{"compound": "BaAu₂O₄", "space_group": "I4₁/a", "system": "+2.4% [001] uniaxial strain", "observed": "unstrained BaAu2O4 (I41/a): a = 6.43, c = 10.251 Å (diffraction)", "method": "DFT-r2SCAN", "a [Å]": 6.407, "c lattice constant [Å]": 10.52, "volumetric mass density [g/cm³]": 9.159, "mean nearest-neighbor separation [Å]": 2.119, "shortest Ba–neighbor distance in the first coordination shell [Å]": 2.746, "distance from Ba to its farthest first-shell neighbor [Å]": 2.801}
{"compound": "Sc₂PbSnO₆", "space_group": "R3", "system": "under biaxial strain of +3% in the (0001) plane", "method": "DFT-HSE06", "a [Å]": 5.697, "c lattice constant [Å]": 14.37, "volumetric mass density [g/cm³]": 6.314, "mean nearest-neighbor separation [Å]": 2.123, "shortest Sn–neighbor distance in the first coordination shell [Å]": 2.094, "distance from Sn to its farthest first-shell neighbor [Å]": 2.131}
{"compound": "LaIrZn", "space_group": "P6̄m2", "system": "+1.6% [11̄00] uniaxial strain", "method": "DFT-r2SCAN", "a [Å]": 4.367, "c lattice constant [Å]": 4.061, "volumetric mass density [g/cm³]": 9.982, "mean nearest-neighbor separation [Å]": 2.721, "shortest Ir–neighbor distance in the first coordination shell [Å]": 2.495, "distance from Ir to its farthest first-shell neighbor [Å]": 2.505}
{"compound": "Ta₃Nb₅Au₂", "space_group": "Amm2", "method": "DFT-r2SCAN", "a [Å]": 3.473, "cell parameter along the b axis [Å]": 4.433, "c lattice constant [Å]": 23.13, "volumetric mass density [g/cm³]": 13.07, "mean nearest-neighbor separation [Å]": 2.816, "shortest Nb–neighbor distance in the first coordination shell [Å]": 2.816}
{"compound": "K₂CaSn₂S₄", "space_group": "C2/m", "system": "under biaxial strain of +1.2% in the (100) plane", "method": "DFT-PBEsol", "a [Å]": 16.07, "cell parameter along the b axis [Å]": 4.079, "c lattice constant [Å]": 10.40, "volumetric mass density [g/cm³]": 2.951, "mean nearest-neighbor separation [Å]": 2.698, "shortest S–neighbor distance in the first coordination shell [Å]": 2.475}
{"compound": "FrTl2NbS4", "space_group": "I-42m", "method": "DFT-r2SCAN", "a [Å]": 7.784, "c lattice constant [Å]": 8.618, "volumetric mass density [g/cm³]": 5.425, "mean nearest-neighbor separation [Å]": 2.664, "shortest Tl–neighbor distance in the first coordination shell [Å]": 3.141, "distance from Tl to its farthest first-shell neighbor [Å]": 3.141}
{"compound": "Sr₄Au₄BiSb₃", "space_group": "P4̄3m", "method": "DFT-r2SCAN", "a [Å]": 7.044, "volumetric mass density [g/cm³]": 8.138, "mean nearest-neighbor separation [Å]": 3.037}
{"compound": "Ba₂MgCdZn₂Se₆", "space_group": "C2/m", "system": "under biaxial strain of -1.6% in the (010) plane", "method": "DFT-r2SCAN", "a [Å]": 13.82, "cell parameter along the b axis [Å]": 4.195, "c lattice constant [Å]": 10.52, "volumetric mass density [g/cm³]": 5.531, "mean nearest-neighbor separation [Å]": 2.645, "shortest Zn–neighbor distance in the first coordination shell [Å]": 2.422}
{"compound": "Sr3Ca3CoCu2Al3", "space_group": "Cm", "system": "at 0.5 GPa", "method": "DFT-r2SCAN", "a [Å]": 7.417, "cell parameter along the b axis [Å]": 12.80, "c lattice constant [Å]": 8.024, "volumetric mass density [g/cm³]": 2.975, "mean nearest-neighbor separation [Å]": 2.791, "shortest Sr–neighbor distance in the first coordination shell [Å]": 3.243}
{"compound": "In₂BiSbS₆", "space_group": "Pmn2₁", "system": "under biaxial strain of +0.75% in the (100) plane", "method": "DFT-HSE06", "a [Å]": 3.875, "cell parameter along the b axis [Å]": 9.450, "c lattice constant [Å]": 13.74, "volumetric mass density [g/cm³]": 4.970, "mean nearest-neighbor separation [Å]": 2.551, "shortest S–neighbor distance in the first coordination shell [Å]": 2.457}
{"compound": "LuFBr2", "space_group": "Immm", "method": "r2SCAN+D3(BJ)", "a [Å]": 3.977, "cell parameter along the b axis [Å]": 4.233, "c lattice constant [Å]": 12.97, "volumetric mass density [g/cm³]": 5.381, "mean nearest-neighbor separation [Å]": 2.433, "mean separation ⟨d⟩ between lutetium and its 2 closest neighbors [Å]": 2.117}
{"compound": "NbV₃Ni₈", "space_group": "Immm", "system": "under biaxial strain of +1% in the (001) plane", "method": "DFT-r2SCAN", "a [Å]": 4.326, "cell parameter along the b axis [Å]": 7.738, "c lattice constant [Å]": 8.522, "volumetric mass density [g/cm³]": 8.327, "mean nearest-neighbor separation [Å]": 2.443, "shortest Nb–neighbor distance in the first coordination shell [Å]": 2.512}
{"compound": "In₅GaAs₂Sb₄", "space_group": "C2", "method": "DFT-r2SCAN", "a [Å]": 14.19, "cell parameter along the b axis [Å]": 6.328, "c lattice constant [Å]": 8.949, "volumetric mass density [g/cm³]": 5.579, "mean nearest-neighbor separation [Å]": 2.656, "interaxial angle β in the conventional cell [degrees]": 108.4}
{"compound": "GeSi2", "space_group": "I-4m2", "system": "-1% biaxial strain in the (001) plane", "method": "DFT-r2SCAN", "a [Å]": 3.857, "c lattice constant [Å]": 16.63, "volumetric mass density [g/cm³]": 3.458, "mean nearest-neighbor separation [Å]": 2.369, "shortest Ge–neighbor distance in the first coordination shell [Å]": 2.383, "distance from Ge to its farthest first-shell neighbor [Å]": 2.387}
{"compound": "InGa2", "space_group": "I41/amd", "method": "DFT-r2SCAN", "a [Å]": 5.699, "c lattice constant [Å]": 7.782, "volumetric mass density [g/cm³]": 6.681, "mean nearest-neighbor separation [Å]": 2.950, "mean separation ⟨d⟩ between indium and its 16 closest neighbors [Å]": 3.340}
{"compound": "β-PtO2", "space_group": "Pnnm", "system": "-1.5% uniaxial strain along [001]", "observed": "PtO2 (Pnnm): a = 4.484, b = 4.539, c = 3.136 Å (experimental value quoted from Range et al. 1987, on the paper's own axes); unstrained PtO2 (P-3m1): density = 10.2 g/cm³", "method": "DFT-HSE06", "a [Å]": 4.557, "cell parameter along the b axis [Å]": 4.513, "c lattice constant [Å]": 3.076, "volumetric mass density [g/cm³]": 11.92, "mean nearest-neighbor separation [Å]": 1.990, "shortest O–neighbor distance in the first coordination shell [Å]": 1.990}
{"compound": "TiAg₂", "space_group": "P4/nmm", "method": "DFT-r2SCAN", "a [Å]": 2.932, "c lattice constant [Å]": 11.98, "volumetric mass density [g/cm³]": 8.496, "mean nearest-neighbor separation [Å]": 2.856}
{"compound": "Y₂C₃N₆", "space_group": "C2/m", "method": "DFT-HSE06", "a [Å]": 14.30, "cell parameter along the b axis [Å]": 3.792, "c lattice constant [Å]": 5.202, "volumetric mass density [g/cm³]": 3.528, "mean nearest-neighbor separation [Å]": 1.420, "interaxial angle β in the conventional cell [degrees]": 96.05}
{"compound": "VWPt₆", "space_group": "P6̄m2", "method": "DFT-r2SCAN", "a [Å]": 5.493, "c lattice constant [Å]": 4.586, "volumetric mass density [g/cm³]": 19.47, "mean nearest-neighbor separation [Å]": 2.694}
{"compound": "Ta₄CoGe", "space_group": "I422", "method": "DFT-r2SCAN", "a [Å]": 6.192, "c lattice constant [Å]": 5.018, "volumetric mass density [g/cm³]": 14.77, "mean nearest-neighbor separation [Å]": 2.600, "mean separation ⟨d⟩ between germanium and its 10 closest neighbors [Å]": 2.618}
{"compound": "zircon-type YVO₄", "observed": "a = 7.123, c = 6.292 Å (zircon type), density = 4.23 g/cm³ (zircon, single crystal)", "method": "DFT-PBEsol", "a [Å]": 7.108, "c lattice constant [Å]": 6.239, "volumetric mass density [g/cm³]": 4.295, "mean nearest-neighbor separation [Å]": 1.804, "mean separation ⟨d⟩ between yttrium and its 8 closest neighbors [Å]": 2.353}
{"compound": "full-Heusler TaFe₂Al", "space_group": "Fm3̄m", "system": "P = 16 GPa", "method": "DFT-r2SCAN", "a [Å]": 5.752, "volumetric mass density [g/cm³]": 11.15, "mean nearest-neighbor separation [Å]": 2.491, "shortest Fe–neighbor distance in the first coordination shell [Å]": 2.491, "distance from Fe to its farthest first-shell neighbor [Å]": 2.491, "volumetric change [%]": -5.722}
{"compound": "Cs2AgBiBr6", "space_group": "Fm-3m", "observed": "a = 11.25 Å (cubic double perovskite, single crystal, 298 K)", "method": "DFT-HSE06", "a [Å]": 11.41, "volumetric mass density [g/cm³]": 4.745, "mean nearest-neighbor separation [Å]": 3.089, "shortest Bi–neighbor distance in the first coordination shell [Å]": 2.852, "distance from Bi to its farthest first-shell neighbor [Å]": 2.852}
{"compound": "columbite-type SnO₂", "system": "under biaxial strain of +0.8% in the (001) plane", "observed": "SnO2 (Pbcn): a = 4.714, b = 5.727, c = 5.214 Å (powder, X-ray diffraction, on the paper's own axes); unstrained SnO2 (P42/mnm): density = 7 g/cm³ (288 to 298 K)", "method": "DFT-r2SCAN", "a [Å]": 4.770, "cell parameter along the b axis [Å]": 5.789, "c lattice constant [Å]": 5.204, "volumetric mass density [g/cm³]": 6.966, "mean nearest-neighbor separation [Å]": 2.043, "shortest O–neighbor distance in the first coordination shell [Å]": 2.043}
{"compound": "CaAl2S4", "space_group": "R-3m", "method": "HSE06+D3", "a [Å]": 3.770, "c lattice constant [Å]": 38.14, "volumetric mass density [g/cm³]": 2.359, "mean nearest-neighbor separation [Å]": 2.287, "shortest S–neighbor distance in the first coordination shell [Å]": 2.145, "distance from S to its farthest first-shell neighbor [Å]": 2.357}
{"compound": "rutile GeO2", "space_group": "P42/mnm", "system": "-1.5% biaxial strain in the (110) plane", "observed": "unstrained GeO2 (rutile, P42/mnm): a = 4.403, c = 2.866 Å, density = 6.286 g/cm³ (293 K, X-ray)", "method": "DFT-r2SCAN", "a [Å]": 4.389, "c lattice constant [Å]": 2.827, "volumetric mass density [g/cm³]": 6.381, "mean nearest-neighbor separation [Å]": 1.860, "shortest Ge–neighbor distance in the first coordination shell [Å]": 1.852, "distance from Ge to its farthest first-shell neighbor [Å]": 1.915}
{"compound": "B₃PAsSb", "space_group": "Imm2", "system": "P = 3 GPa", "method": "DFT-r2SCAN", "a [Å]": 3.402, "cell parameter along the b axis [Å]": 3.406, "c lattice constant [Å]": 14.56, "volumetric mass density [g/cm³]": 5.122, "mean nearest-neighbor separation [Å]": 2.055, "shortest P–neighbor distance in the first coordination shell [Å]": 2.002}
{"compound": "SiC", "space_group": "P3m1", "system": "under biaxial strain of +1.5% in the (112̄0) plane", "observed": "unstrained SiC (phase not stated): density = 3200 kg/m³ (filament)", "method": "DFT-HSE06", "a [Å]": 3.105, "c lattice constant [Å]": 12.76, "volumetric mass density [g/cm³]": 3.156, "mean nearest-neighbor separation [Å]": 1.891, "shortest C–neighbor distance in the first coordination shell [Å]": 1.890, "distance from C to its farthest first-shell neighbor [Å]": 1.915}
{"compound": "BaAuIn3", "space_group": "I4mm", "method": "DFT-r2SCAN", "a [Å]": 4.812, "c lattice constant [Å]": 12.05, "volumetric mass density [g/cm³]": 8.079, "mean nearest-neighbor separation [Å]": 2.956, "shortest Ba–neighbor distance in the first coordination shell [Å]": 3.643, "distance from Ba to its farthest first-shell neighbor [Å]": 3.927}
{"compound": "SrPdTe", "space_group": "P6̄m2", "method": "DFT-PBEsol", "a [Å]": 4.573, "c lattice constant [Å]": 4.286, "volumetric mass density [g/cm³]": 6.882, "mean nearest-neighbor separation [Å]": 2.894}
{"compound": "Cd2Hg2ZnS5", "space_group": "I-4m2", "system": "-1.5% biaxial strain in the (001) plane", "method": "DFT-HSE06", "a [Å]": 4.032, "c lattice constant [Å]": 29.80, "volumetric mass density [g/cm³]": 5.839, "mean nearest-neighbor separation [Å]": 2.489, "shortest S–neighbor distance in the first coordination shell [Å]": 2.377, "distance from S to its farthest first-shell neighbor [Å]": 2.550}
{"compound": "Y₂NBi", "space_group": "P4/nmm", "system": "under biaxial strain of +1% in the (110) plane", "method": "DFT-r2SCAN", "a [Å]": 4.564, "c lattice constant [Å]": 9.153, "volumetric mass density [g/cm³]": 6.982, "mean nearest-neighbor separation [Å]": 2.505, "shortest Bi–neighbor distance in the first coordination shell [Å]": 3.207, "distance from Bi to its farthest first-shell neighbor [Å]": 3.908}